## ZnCr₄AsS₄ (#156)
r²SCAN results
remark: the magnetic order is undecided
largest atomic moment: 3.54 μB
magnetisation: 0.00 T
size of the spin polarisation at Fermi level: 0.00 %

## Fm-3m HfN(100) on P63/mmc Hf(10-11), fit 4
r2SCAN+rVV10 results
work of separation: 2.84 J/m²
shortest distance across: 2.34 Å
contact potential: -1.84 eV

## monolayer SnSe2 on NbS2
r2SCAN+rVV10 with HSE06 band edges results
remark: this method failed a lab check: a barrier's change between two contacts, against spectra
electron barrier: 0.992 eV
hole barrier: 0.443 eV

## orthorhombic CrB (010) grown on cubic ZnSe (110)
r2SCAN+rVV10 results
shortest distance across: 2.17 Å
interface dipole: -0.250 eV

## cubic ZrO₂ (110) grown on trigonal SiO₂ (101̄0)
r2SCAN+rVV10 results
shortest distance across: 1.61 Å

## diamond-cubic Ge
r²SCAN results
computed band gap: 0.4 eV

## B4C (Cm)
DD-r2SCANH results
computed band gap: 4.1 eV
experiment: B4C (icosahedral, R-3m): band gap = 2.0 eV

## PbTi₀.₂₅Ge₀.₇₅O₃/CaSnO₃ heterojunction (substrate: SrTiO₃(001))
a dielectric-dependent hybrid with spin–orbit coupling results
hole barrier from the first layer into the second: 1.70 eV
computed first layer's gap: 2.62 eV
computed second layer's gap: 5.19 eV

## tetragonal MgF₂ (100) grown on orthorhombic K₂SO₄ (001)
r2SCAN+rVV10 results
work of separation: 0.443 J/m²
shortest distance across: 2.06 Å
interface dipole: 2.70 eV

## rutile-type RuO₂ (100) grown on tetragonal TaO₂ (100)
r2SCAN+rVV10 results
work of separation: 3.08 J/m²
shortest distance across: 1.80 Å
contact potential: 1.26 eV

## perovskite SrTaO2N (I4/mcm)
r²SCAN results
formation energy: -2.6 eV per atom

## Fm-3m Li2O(111) on Pbcm CaNb2O4(010)
r2SCAN+rVV10 with HSE06 band edges results
valence offset (film less substrate): -3.66 eV
conduction offset (film less substrate): 0.910 eV

## TaN (101̄0) [P6̄2m] grown on rhombohedral InF₃ (0001)
r2SCAN+rVV10 results
remark: this method failed a lab check: work of separation
work of separation: 2.08 J/m²

## monolayer PtTe₂ stacked on monolayer PtS₂
r2SCAN+rVV10 with HSE06 band edges results
remark: this method failed a lab check: barrier for holes
hole barrier from the lower sheet into the upper: -2.16 eV

## amorphous SiO2/HfO2 with an oxide layer of Cs
r²SCAN results
remark: a learned potential made the glass
added thickness: 3.97 Å
energy per cation from its crystalline oxide: -1.59 eV

## hexagonal AuSn (0001) grown on cubic CdF₂ (111)
r2SCAN+rVV10 results
shortest distance across: 2.44 Å
interface dipole: -0.227 eV

## tetragonal TaMoN (001) grown on B1 MgO (100)
r2SCAN+rVV10 results
shortest distance across: 2.10 Å
interface dipole: 1.42 eV

## ZrSi2 on BeTe(110)
r²SCAN results
interface energy: 0.719 J/m²

## P3121 B2O3(01-11) on R3m MoS2(0001)
r2SCAN+rVV10 results
work of separation: 0.252 J/m²
shortest distance across: 2.95 Å
interface dipole: -0.0574 eV

## cubic NaCl (100) grown on orthorhombic RbO (011)
r2SCAN+rVV10 with HSE06 band edges results
valence offset (film less substrate): -3.97 eV
conduction offset (film less substrate): -0.780 eV

## Pm-3m SrHg(100) on Fm-3m NaCl(100)
r2SCAN+rVV10 with HSE06 band edges results
remark: this method failed a lab check: a barrier's change between two metals on one substrate
electron barrier: 0.714 eV
hole barrier: 5.97 eV

## SiH on ZrSSe
r2SCAN+rVV10 with HSE06 band edges results
remark: unreliable, as it has next to no gap; this method failed a lab check: barrier for holes
hole barrier from the lower sheet into the upper: -0.767 eV

## cubic SrTe (100) grown on tetragonal Sr₃SiO₅ (101)
r2SCAN+rVV10 with HSE06 band edges results
valence offset (film less substrate): 2.03 eV
conduction offset (film less substrate): -1.38 eV

## Tl₂Ge₂O₇ (#14)
an optimally tuned hybrid (PBE-based) results
tuned share of exact exchange at short range: 23.1 %
spread of the Wannier function that it's tuned on: 0.89 Å²

## cubic CuBr (110) grown on orthorhombic CdP₂ (100)
r2SCAN+rVV10 with HSE06 band edges results
valence offset (film less substrate): -0.224 eV
conduction offset (film less substrate): -0.154 eV

## cubic SrHg (110) grown on tetragonal NbP (101), fit 4
r2SCAN+rVV10 results
shortest distance across: 2.57 Å
contact potential: -2.67 eV

## cubic Xe (100) grown on cubic GaSb (100), fit 2
r2SCAN+rVV10 results
work of separation: 0.182 J/m²
shortest distance across: 3.95 Å
interface dipole: -0.347 eV

## NbS (#187)
r²SCAN results
volume: 16 Å³ per atom
experiment: volume = 15.55 Å³/atom (diffraction)

## ScHfIrZn (#216)
r²SCAN results
density: 11.42 g/cm³
energy above competing phases: 49 meV/atom
cohesive energy: 5.45 eV/atom
states at Fermi level: 0.39 per eV per atom

## cubic CaF₂ (110) grown on cubic La₂O₃ (110)
r2SCAN+rVV10 with HSE06 band edges results
valence offset (film less substrate): -3.01 eV
conduction offset (film less substrate): 1.57 eV

## α-Ta (110) grown on face-centered cubic Pd (110), fit 3
r2SCAN+rVV10 results
work of separation: 5.45 J/m²
shortest distance across: 2.55 Å
contact potential: 0.0123 eV

## monolayer Mo₀.₅W₀.₅Te₂ stacked on monolayer WS₂
r2SCAN+rVV10 results
binding energy: 17.5 meV/Å²
spacing: 3.68 Å
interface dipole: -0.0519 eV